DFT results

MnCu6Sn (Amm2, No. 38) by r²SCAN -> cell volume per atom 13.2 Å³/atom
KBiGa2I6 (R3) by r2SCAN+rVV10 -> cell volume per atom 41.5 Å³/atom
Sr2Au3Zn (Fmmm, No. 69) by r²SCAN -> cell volume per atom 25.2 Å³/atom
Ba3Zn3Al (C2/m, No. 12) by r²SCAN -> cell volume per atom 32.2 Å³/atom
Sc2MgSn (P4/mmm, No. 123) by r²SCAN -> cell volume per atom 22.3 Å³/atom
CrPaCl6 (C2/m, No. 12) by r2SCAN+U+rVV10 -> cell volume per atom 26.9 Å³/atom
Cs2Pa3ReO12 (R-3m, No. 166) by r²SCAN -> cell volume per atom 19.3 Å³/atom
MnAu4Zn5 (P4/mmm) by r²SCAN -> cell volume per atom 15.4 Å³/atom
V2Fe3Zn (P4/mmm, No. 123) by r²SCAN -> cell volume per atom 12.5 Å³/atom
MgCrO(PO4) (C2/c, No. 15) by r2SCAN+U -> cell volume per atom 11.2 Å³/atom
K2CeNb5O15 (P4/mbm) by r2SCAN+U -> cell volume per atom 13.5 Å³/atom
CsYO2 (P63/mmc, No. 194) by r²SCAN -> cell volume per atom 18.5 Å³/atom
C36H16F10O2 (P-1, No. 2) by r2SCAN+rVV10 -> cell volume per atom 9.9 Å³/atom
K2CeSbSe4 (P2/m, No. 10) by r2SCAN+rVV10 -> cell volume per atom 30.0 Å³/atom
CaSn5Br12 (C2/m, No. 12) by r2SCAN+rVV10 -> cell volume per atom 33.5 Å³/atom
LaAu4Sn12 (Im-3) by r²SCAN -> cell volume per atom 26.1 Å³/atom
Ra2YbB6O12 (R-3, No. 148) by r²SCAN -> cell volume per atom 13.0 Å³/atom
Cs3Sc2PaSe6 (C2/m, No. 12) by r2SCAN+rVV10 -> cell volume per atom 30.1 Å³/atom
Cu4MnS4 (I-42m, No. 121) by r²SCAN -> cell volume per atom 16.8 Å³/atom
Li2MgCoCl6 (R3) by r2SCAN+U -> cell volume per atom 19.5 Å³/atom
Ta5GeSi2 (I4/mcm, No. 140) by r²SCAN -> cell volume per atom 16.0 Å³/atom
C8H12O2 (P-1) by r2SCAN+rVV10 -> cell volume per atom 7.9 Å³/atom; vs measured: volume = 8.52 Å³/atom (200 K, diffraction)
silver cobalt oxide (AgCoO2) (P63/mmc, No. 194) by r2SCAN+U -> cell volume per atom 10.9 Å³/atom
RaGd2PtO5 (P4/mbm, No. 127) by r²SCAN -> cell volume per atom 14.7 Å³/atom